Calculated properties

We ran HSE06 hybrid DFT on HgGa4P4Se in R3m (biaxial ε∥ = +0.75%, (0001) plane) and found that its lowest zone-center optical phonon frequency (negative if imaginary) is 28.22 1/cm.
We ran PBEsol+D3(BJ) on SrCO3 in R3m and found that its direction-averaged hole mass mh (harmonic mean) is 1.661 mₑ, its G_Hill is 33.60 GPa, its VRH-averaged elastic modulus E is 84.85 GPa, its elastic stiffness constant C11 is 181.0 GPa and its elastic stiffness constant C12 is 56.80 GPa. As measured, SrCO3 (Pnma) has a shear modulus of 31 GPa (Brillouin scattering).
We ran DFT (PBEsol) on LaZn2Al2 in P4/mmm and found that its mean atomic volume is 19.3 Å^3/atom. When LaZn2Al2 (I4/mmm) is measured, the volume is 20.29 Å³/atom (diffraction).
We ran r2SCAN meta-GGA on CdHgBe2Te4 in P3m1 and found that its lowest zone-center optical phonon frequency (negative if imaginary) is 18.80 1/cm.
When KGeP in P3m1 is calculated with QSGW, the calculated Eg (direct) is 1.913 eV.
We ran PET-MAD-S 1.6 (machine-learned potential) on Mg2ZnO3 in I4/mmm (+2.4% strain along the [110] axis, no transverse cell relaxation) and found that its strain energy is 4.520 meV per atom and its uniaxial stress (tension positive) is 6.080 GPa.
When alpha-WO3 in P4/ncc (biaxial ε∥ = -2%, (001) plane) is calculated with HISS, the maximum zone-centre phonon frequency ω_max of the modelled cell is 1150 1/cm, the strain energy is 5.037 meV per atom and the average of the two in-plane principal stresses (tension taken as positive) is -3.528 GPa.
When Sb2OSTe in C2/m is calculated with r2SCAN+D3(BJ), the crystallographic density Dx is 5.613 g/cc, the average nearest-neighbor distance is 2.349 Å, the a-axis lattice constant is 11.76 Å, the b is 4.132 Å, the unit-cell edge length c is 10.48 Å and the interaxial angle β in the conventional cell is 103.1 °.
We ran optB88-vdW on TaPt in P4/nmm (biaxial ε∥ = -1.5%, (100) plane) and found that its electronic DOS in a window of about ±0.2 eV centered on the Fermi energy is 0.485 states/eV per atom, its mean carrier speed at the Fermi energy is 5.455 10⁵ m/s, its strain energy is 5.067 meV per atom and its average of the two in-plane principal stresses (tension taken as positive) is -3.186 GPa.
When Hf2NbGa in P4/mmm is calculated with r2SCAN meta-GGA, the basal-plane ρe-ph at room temperature is 32.67 μΩ-cm, the c-axis resistivity due to electron-phonon scattering at room temperature is 102.5 μΩ-cm, the dimensionless electron–phonon coupling λel-ph is 0.853 and the electronic mean free path at room temperature is 2.408 nm.
We ran BEEF-vdW on Na2Cu2ZrTe4 in C2/m and found that its electronic DOS in a window of about ±0.2 eV centered on the Fermi energy is 0.141 states/eV per atom.
We ran optB88-vdW on MgHfIrZn in F-43m and found that its lowest zone-center optical phonon frequency (negative if imaginary) is 100.3 1/cm.
We ran r2SCAN meta-GGA on MgZnSeTe in Cc and found that its lowest zone-center optical phonon frequency (negative if imaginary) is 65.08 1/cm, its average electronic part of the relative permittivity is 5.769 and its long-wavelength refractive index n∞ averaged over polarisation directions is 2.402.
We ran HSE06 hybrid DFT on LuIn3C6N12 in R3 and found that its CBM effective mass is 0.85 mₑ.
We ran DFT (PBEsol) on Y2TiRh3 in P4/mmm and found that its electronic DOS in a window of about ±0.2 eV centered on the Fermi energy is 0.677 states/eV per atom, its G_Hill is 42.30 GPa, its VRH-averaged elastic modulus E is 115.2 GPa, its elastic stiffness constant C11 is 199.2 GPa, its elastic stiffness constant C12 is 102.2 GPa and its elastic stiffness constant C13 is 111.7 GPa.
We ran PET-OMat-S+D3(BJ) (machine-learned potential) on Li3ClI2 in Imm2 (biaxial ε∥ = -1.5%, (001) plane) and found that its strain energy is 0.696 meV per atom and its average of the two in-plane principal stresses (tension taken as positive) is -0.280 GPa.